{"formula": "Pb3CdSn2Te6", "sg": "Amm2", "xc": "DFT (PBEsol)", "mean atomic volume [Å^3/atom]": 32}
{"formula": "CoPSe", "sg": "Pmn2_1", "xc": "MACE-MPA-0 (machine-learned potential)", "mean atomic volume [Å^3/atom]": 15}
{"formula": "Ca2SnO4", "sg": "Pbam", "case": "at 12 GPa", "xc": "r2SCAN+D3(BJ)-ATM", "mean atomic volume [Å^3/atom]": 12, "lab value": "Ca2SnO4 (Pbam) at ambient pressure: volume = 13.02 Å³/atom (diffraction)"}
{"formula": "MoCo5RhGa", "sg": "Pmmm", "xc": "DFT (r2SCAN)", "remark": "doubtful", "mean atomic volume [Å^3/atom]": 12}
{"formula": "LiKSO4", "sg": "I-4", "xc": "PBEsol+D3", "mean atomic volume [Å^3/atom]": 16, "lab value": "LiKSO4 (P63): volume = 14.12 Å³/atom (diffraction)"}
{"formula": "CdTaN2", "sg": "I4_1/amd", "xc": "TM", "mean atomic volume [Å^3/atom]": 12}
{"formula": "half-Heusler HfPdSn", "xc": "DFT (r2SCAN)", "mean atomic volume [Å^3/atom]": 21, "lab value": "volume = 20.83 Å³/atom (diffraction)"}
{"formula": "SnGeSi", "sg": "P-3m1", "case": "+3% equibiaxial strain in (0001)", "xc": "DFT (PBEsol)", "mean atomic volume [Å^3/atom]": 27}
{"formula": "Zr6AgP2", "sg": "P-62m", "xc": "DFT (r2SCAN)", "mean atomic volume [Å^3/atom]": 20}
{"formula": "C11b Cr2Al", "sg": "I4/mmm", "xc": "SCAN", "mean atomic volume [Å^3/atom]": 12}
{"formula": "MgZrRuAg", "sg": "P4mm", "xc": "rSCAN", "mean atomic volume [Å^3/atom]": 18}
{"formula": "La2In3AgS8", "sg": "Imm2", "xc": "HISS", "mean atomic volume [Å^3/atom]": 26}
{"formula": "SrPdP", "sg": "P-6m2", "xc": "DFT (r2SCAN)", "mean atomic volume [Å^3/atom]": 22}
{"formula": "LiAg2NbSe4", "sg": "P-42m", "xc": "LAK", "mean atomic volume [Å^3/atom]": 32}
{"formula": "GaAlBSb3", "sg": "Imm2", "xc": "hybrid DFT (HSE06)", "mean atomic volume [Å^3/atom]": 25}
{"formula": "Cs2AgBiBr6", "sg": "Fm-3m", "xc": "BLYP", "mean atomic volume [Å^3/atom]": 41}